Calculated properties

[PBEsol] AuRhO2 [R-3m], +1.8% shear strain between [1-100] and [0001]: strong-absorption onset (α = 10 μm⁻¹) = 1.216 eV, R(589 nm) = 39.22 %, real refractive index (589 nm) = 3.065, k at 589 nm = 1.909, real refractive index (193 nm) = 1.866, k at 193 nm = 1.309
[BEEF-vdW] delta-molybdenum mononitride [P63mc, #186]: V/N = 10 Å^3/atom; vs observed: volume 10.01 Å³/atom (diffraction)
[r²SCAN] monoclinic CuF6GaK [C2, #5]: largest local spin magnetic moment μ_spin = 0.782 Bohr magnetons, 50th-percentile optical transition energy = 14.34 eV
[PBEsol] Cd4MgSTe4 [R3m]: hole effective mass (harmonic mean over directions) = 0.193 m_0, polycrystalline shear modulus in the Voigt-Reuss-Hill approximation = 13.71 GPa, VRH-averaged elastic modulus E = 37.14 GPa, elastic stiffness constant C11 = 64.21 GPa, elastic stiffness constant C12 = 32.33 GPa
[rev-vdW-DF2] Ga2SeS [R3m], +1% biaxial strain in the (0001) plane: lowest zone-centre optic mode frequency (negative when imaginary) = 61.15 cm^-1
[PBEsol] Mg2Sc2Li [I4/mmm], +2% biaxial strain in the (100) plane: V/N = 22 Å^3/atom
[PBEsol+SOC] orthorhombic Al6Mn5 [Immm, #71]: magnetic moment = 1.1 μB per atom
[PET-OMat-S (machine-learned potential)] monoclinic Ba3P4Pd2 [C2/m, #12]: lowest zone-centre optic mode frequency (negative when imaginary) = 73.78 cm^-1